Within PET-OMAD-S (machine-learned potential), AgCuAl4 [P3m1] is found to have an average volume per atom of 15 Å3/atom. Within r2SCAN meta-GGA, hexagonal InAuO2 [P63/mmc] is found to have an average volume per atom of 15 Å3/atom. Within DFT (PBEsol), orthorhombic CsCuO [Cmcm] is found to have an average volume per atom of 25 Å3/atom. In the lab, CsCuO (Cmcm) shows a volume of 25.60 Å³/atom (diffraction). Hf2WAl3 [R-3m] was studied in DFT-LDA, where its average volume per atom equals 17 Å3/atom.